Simulation summary

When B20 CoSi in P213 is calculated with PBEsol (remark: without LO-TO splitting), the highest Γ-point phonon frequency is 441 cm⁻¹. In experiments on it, the highest zone-centre phonon is 423.4 cm⁻¹ (B20 cubic, single crystal, 40 K, inelastic neutron scattering). When InSBr in Pmn21 is calculated with rVV10 (remark: without LO-TO splitting), the highest Γ-point phonon frequency is 287 cm⁻¹. When PtPdTl in C2/m is calculated with r²SCAN (remark: without LO-TO splitting), the highest Γ-point phonon frequency is 161 cm⁻¹. We ran PBEsol on Na2CrOCl5 in Cm (remark: without LO-TO splitting) and found that its highest Γ-point phonon frequency is 1007 cm⁻¹. We ran PET-OMAD-S (machine-learned potential) on ScV5 in Cmmm (remark: without LO-TO splitting) and found that its highest Γ-point phonon frequency is 260 cm⁻¹. When SnGeSe4 in C2/m is calculated with r2SCAN+D3(BJ) (remark: without LO-TO splitting), the highest Γ-point phonon frequency is 273 cm⁻¹. We ran PET-OMat-S (machine-learned potential) on Li2CoSnS4 in I-42m (remark: without LO-TO splitting) and found that its highest Γ-point phonon frequency is 368 cm⁻¹. We ran PBEsol on Fe2Pt in Cmmm (remark: without LO-TO splitting) and found that its highest Γ-point phonon frequency is 270 cm⁻¹. We ran HSE12 on europium dicarbide (EuC2) in I4/mmm (+3% biaxial strain in the (001) plane) (remark: without LO-TO splitting) and found that its highest Γ-point phonon frequency is 1942 cm⁻¹. In experiments on unstrained EuC2 (C2/c), the highest zone-centre phonon is 1837 cm⁻¹ (powder, Raman). We ran PET-OMat-S+D3(BJ) (machine-learned potential) on lithium hexachlorohafnate (Li2HfCl6) in R-3 (-2% uniaxial strain along [11-20]) (remark: without LO-TO splitting) and found that its highest Γ-point phonon frequency is 337 cm⁻¹. We ran r²SCAN on Cs2AuAlH6 in Cm (remark: without LO-TO splitting) and found that its highest Γ-point phonon frequency is 2085 cm⁻¹. When Ca2CdO3 in P-3m1 is calculated with r2SCAN+D4 (remark: without LO-TO splitting), the highest Γ-point phonon frequency is 510 cm⁻¹.